DFT results

At the DFT-PBEsol level, C substituting for N (site 1 of 3) in HfZrTiN3 in Imm2 (6.67% C) shows a lattice constant a of 3.141 Å, a lattice constant b of 4.449 Å, a lattice constant c of 9.416 Å, a mean distance from the doped site to its 6 nearest neighbours of 2.204 Å and a change in volume per atom of 0.540 %.
At the DFT-PBE level, MnP-type nickel monosilicide shows a lattice constant a of 5.143 Å, a lattice constant b of 3.392 Å, a lattice constant c of 5.601 Å, a density of 5.899 g/cm³, a mean distance to the nearest neighbour of 2.287 Å and a shortest distance between two atoms of 2.287 Å. In the lab, it shows a = 5.186, b = 3.331 Å (orthorhombic Pnma, Pnma setting, powder XRD, on the paper's own axes) and a density of 5.99 g/cm³.
At the DFT-PBEsol level, the C$_{P}$ defect (site 3 of 6) in trigonal InAl$_5$P$_6$ in P3m1, #156 (16.7% C doping) shows a lattice constant a of 3.791 Å, a lattice constant c of 18.89 Å, a mean distance from the doped site to its 4 nearest neighbours of 2.152 Å and a change in volume per atom of -7.737 %.
According to DFT-r2SCAN, Cd3SSeTe in P3m1 has a lattice constant a of 4.381 Å and a lattice constant c of 21.46 Å.
According to DFT-PBEsol, monoclinic Ga$_3$Al$_2$P$_4$As in Cm, #8 has a lattice constant a of 12.89 Å, a lattice constant b of 3.888 Å and a lattice constant c of 9.515 Å.
At the DFT-PBEsol level, monoclinic GaAlO$_3$ shows a lattice constant a of 12.11 Å, a lattice constant b of 3.000 Å, a lattice constant c of 5.718 Å and a β of the conventional cell of 103.5 °.
At the DFT-PBEsol level, the P$_{N}$ defect (site 2 of 6) in trigonal Ga$_5$AlN$_6$ in P3m1, #156 (substituted fraction x = 1/24) shows a lattice constant a of 3.197 Å, a lattice constant c of 15.62 Å, a mean distance from the doped site to its 4 nearest neighbours of 2.177 Å and a change in volume per atom of 2.751 %.
At the DFT-PBEsol level, trigonal Zn$_3$S$_2$Se in P3m1, #156 shows a lattice constant a of 3.848 Å and a lattice constant c of 18.91 Å.